Simulation summary

1. Mn2Ni12InGa [I4/mmm]: SevenNet-0 (machine-learned potential) VRH shear modulus G 44.00 GPa, polycrystalline Young's modulus (Hill) 119.3 GPa, maximum zone-centre vibrational frequency of the computational cell 254.6 cm⁻¹, enthalpy of mixing ΔH_mix from the P4/mmm end members MnNi6Ga and MnNi6In 2.637 meV atom⁻¹, ν_VRH 0.356, longitudinal sound speed in the polycrystalline material 4.691 km/s
2. Zr4GaSi [I422]: PET-MAD-S 1.6 (machine-learned potential) VRH shear modulus G 63.37 GPa, polycrystalline Young's modulus (Hill) 155.8 GPa, elastic constant C11 171.3 GPa, elastic constant C12 56.83 GPa, elastic constant C13 62.19 GPa, elastic constant C33 158.2 GPa
3. Na5BrI4 [I4/mmm]: PET-MAD-S 1.6 (machine-learned potential) VRH shear modulus G 12.01 GPa, polycrystalline Young's modulus (Hill) 29.66 GPa, elastic constant C11 33.94 GPa, elastic constant C12 13.19 GPa, elastic constant C13 8.43 GPa, elastic constant C33 39.59 GPa
4. SbP3 [R3]: HSE06 VRH shear modulus G 20.61 GPa, polycrystalline Young's modulus (Hill) 51.87 GPa, elastic constant C11 68.99 GPa, elastic constant C12 30.44 GPa, elastic constant C13 21.52 GPa, elastic constant C33 46.32 GPa
5. Ru5NiIr5Co [Imm2]: PET-OMat-S (machine-learned potential) VRH shear modulus G 177.1 GPa, polycrystalline Young's modulus (Hill) 438.3 GPa, maximum zone-centre vibrational frequency of the computational cell 234.3 cm⁻¹, enthalpy of mixing ΔH_mix from the Immm end members Ru5Ir6Co and Ru5Ni6Co 10.09 meV atom⁻¹, ν_VRH 0.238, longitudinal sound speed in the polycrystalline material 5.666 km/s
6. La2Pd2ZnSn [Pmc21]: PET-MAD-S 1.6 (machine-learned potential) VRH shear modulus G 17.35 GPa, polycrystalline Young's modulus (Hill) 47.19 GPa, maximum zone-centre vibrational frequency of the computational cell 159.8 cm⁻¹, enthalpy of mixing ΔH_mix from the Pnma end members LaPdZn and LaPdSn 24.43 meV atom⁻¹, ν_VRH 0.360, longitudinal sound speed in the polycrystalline material 3.145 km/s
7. post-perovskite CaSnO3: r2SCAN VRH shear modulus G 78.30 GPa, polycrystalline Young's modulus (Hill) 199.9 GPa, ν_VRH 0.277, longitudinal sound speed in the polycrystalline material 6.707 km/s, polycrystalline transverse sound velocity 3.727 km/s, θD from elastic constants 537.1 K [experiment: CaSnO3 (Pnma): shear modulus = 89.3 GPa (powder, ultrasonic interferometry); CaSnO3 (orthorhombic, Pnma): longitudinal speed of sound = 6.97 km/s (polycrystal), transverse speed of sound = 4.02 km/s (polycrystal)]
8. Mg2Cd6TeSSe6 [P1]: MACE-MPA-0 (machine-learned potential) VRH shear modulus G 14.30 GPa, polycrystalline Young's modulus (Hill) 38.36 GPa, maximum zone-centre vibrational frequency of the computational cell 269.0 cm⁻¹, enthalpy of mixing ΔH_mix from the Cm end members MgCd3SSe3 and MgCd3TeSe3 1.802 meV atom⁻¹, ν_VRH 0.341, longitudinal sound speed in the polycrystalline material 3.544 km/s
9. CaIrRu [Imma]: PET-OMat-S (machine-learned potential) VRH shear modulus G 41.93 GPa, polycrystalline Young's modulus (Hill) 114.9 GPa, ν_VRH 0.370, longitudinal sound speed in the polycrystalline material 4.461 km/s, polycrystalline transverse sound velocity 2.025 km/s, θD from elastic constants 259.1 K
10. ZrAuAl [F-43m]: HSE06 VRH shear modulus G 62.75 GPa, polycrystalline Young's modulus (Hill) 161.9 GPa, elastic constant C11 196.6 GPa, elastic constant C12 94.20 GPa, elastic constant C44 71.87 GPa, ν_VRH 0.290
11. Na4CuAgCl6 [Cmmm]: MACE-MPA-0 (machine-learned potential) VRH shear modulus G 11.56 GPa, polycrystalline Young's modulus (Hill) 29.62 GPa, maximum zone-centre vibrational frequency of the computational cell 219.1 cm⁻¹, ν_VRH 0.281, longitudinal sound speed in the polycrystalline material 3.569 km/s, polycrystalline transverse sound velocity 1.969 km/s
12. Al4Te5S [Cm]: PET-OMat-S (machine-learned potential) VRH shear modulus G 13.19 GPa, polycrystalline Young's modulus (Hill) 32.40 GPa, maximum zone-centre vibrational frequency of the computational cell 410.0 cm⁻¹, enthalpy of mixing ΔH_mix from the I41md end members Al2S3 and Al2Te3 -0.419 meV atom⁻¹, ν_VRH 0.228, longitudinal sound speed in the polycrystalline material 3.132 km/s